Mn3Pt (space group Pm-3m) by HSE -> density of electronic states g(E) within roughly 0.2 eV on either side of the Fermi level 0.237 states/eV per atom, spin polarization ratio near the Fermi energy -9.10 %, max. atomic spin moment ms 3.827 μB; vs observed: ordered moment 3 μB (for Mn, give or take 0.3, at 77 K, by neutron diffraction, on a powder)
B2 CuPd (space group Pm-3m, no. 221), Mg substitutional on Cu (Mg_{Cu}), 1 in 16 by GGA-PBEsol (remark: doubtful) -> density of electronic states g(E) within roughly 0.4 eV on either side of the Fermi level 0.870 states/eV per atom
GaInSb2 (space group C222, no. 21) by r²SCAN -> density of electronic states g(E) within roughly 0.4 eV on either side of the Fermi level 0.371 states/eV per atom
Ti5Co4Pd (space group P4/mmm), neutral Ti vacancy (site 3 of 3), 40-atom cell by r²SCAN -> density of electronic states g(E) within roughly 0.4 eV on either side of the Fermi level 0.730 states/eV per atom, spin polarization ratio near the Fermi energy 38.25 %, max. atomic spin moment ms 1.274 μB